Simulation summary

Formula & Symmetry & Case & expt. & Functional & Remark & Result \\
\hline
D0c Pt3Al & - & - & - & optPBE-vdW & - & density of states within about 0.4 eV of the Fermi level 0.544 states/eV per atom \\
CaAuCuSi2 (calcium gold copper silicide) & I-4m2 & on the lattice of CaNiCuSi2 & - & DFT-PBEsol & - & phonon-limited resistivity at 300 K 8 μΩ cm \\
GeSn & Pmma & - & - & DFT (LDA) & - & density of states within about 0.2 eV of the Fermi level 0.110 states/eV per atom \\
Hf2Ti3Mn intermetallic & R-3m & - & - & DFT-HSE06 & - & volume 17 Å³/atom \\
ordered Rb0.5K2.5P & P3m1 & +1.5% biaxial strain in the (0001) plane & - & DFT (LDA) & - & volume 33 Å³/atom \\
MgZn4S3Te2 & Imm2 & -1% uniaxial strain along [100] & - & PET-OMat-S (machine-learned potential) & - & energy relative to the unstrained cell 0.555 meV/atom; uniaxial stress, positive in tension -0.724 GPa \\
Ga2AlN2P & P3m1 & - & - & DFT-r2SCAN & without LO-TO splitting & top optical phonon 656 cm-1 \\
PtPdNi2 & Cmmm & - & - & DFT-PBEsol & - & net moment 0.5 μB/atom \\
SbI3Br2Cl6 & P-1 & at 6 GPa & - & HSE06+D3(BJ) & - & computed band gap 1.9 eV \\
Sc2PbTiO6 (scandium lead titanium oxide) & R3 & +3.6% biaxial strain in the (0001) plane & - & DFT-r2SCAN & - & energy relative to the unstrained cell 31.72 meV/atom; mean in-plane stress, positive in tension 11.07 GPa \\
Y2ZrN3 & P-3m1 & at 16 GPa & - & DFT-r2SCAN & - & density of states within about 0.2 eV of the Fermi level 0.172 states/eV per atom \\
NiAuBi2 & P-3m1 & - & - & DFT-r2SCAN & - & computed band gap 0.0 eV \\
rhodium trifluoride (RhF3) & R-3c & - & - & DFT-r2SCAN & - & elastic constant C44 65.70 GPa; Poisson's ratio (Hill average) 0.263; longitudinal speed of sound in a polycrystal 4.621 km/s; transverse speed of sound in a polycrystal 2.622 km/s; elastic Debye temperature 382.2 K \\
ordered Na0.6Li0.4I & Imm2 & - & - & DFT-r2SCAN & - & computed band gap 4.0 eV \\
Rb2CdF6 (rubidium cadmium fluoride) & Fm-3m & - & - & DFT-HSE06 & - & energy of formation -1.8 eV/atom \\
Ni2In-type magnesium silicide & - & - & Mg2Si (Fm-3m): volume = 21.34 Å³/atom (diffraction) & DFT-PBEsol & - & volume 19 Å³/atom \\
Cu2HgPbS4 & I-42m & - & - & HSEsol & - & lowest optical phonon at the zone centre (negative if imaginary) 47.56 cm⁻¹ \\
BaCu4As2 (barium copper arsenide) & Cmmm & +2.4% biaxial strain in the (100) plane, other dimensions held & - & HSE12s+SOC & - & density of states within about 0.2 eV of the Fermi level 0.273 states/eV per atom; mean in-plane stress, positive in tension 2.957 GPa \\
BaSiN2 & I-42d & +2.4% biaxial strain in the (110) plane & unstrained BaSiN2 (Cmce): band gap = 4.1 eV (powder, diffuse reflectance) & DFT-r2SCAN & - & computed smallest direct gap 3.042 eV \\
BaCaMo2O8 (barium calcium molybdenum oxide) & I-4 & - & - & DFT-PBEsol & - & volume 15 Å³/atom \\
In2Al2PAs3 & R3m & - & - & PET-OMAD-S (machine-learned potential) & - & energy of formation -0.3 eV/atom \\
YHf2Rh3 & P4/mmm & - & - & PET-OMat-S (machine-learned potential) & - & volume 19 Å³/atom \\
Ga2Al3PBi4 & R3m & on the lattice of Ga2Al3PSb4 & - & DFT-r2SCAN & - & mean distance to the nearest neighbour 2.566 Å; mean distance from the Bi site to its 4 nearest neighbours 2.646 Å \\
CaTl2O2 (calcium thallium oxide) & R-3m & - & - & DFT (LDA) & - & computed band gap 1.6 eV \\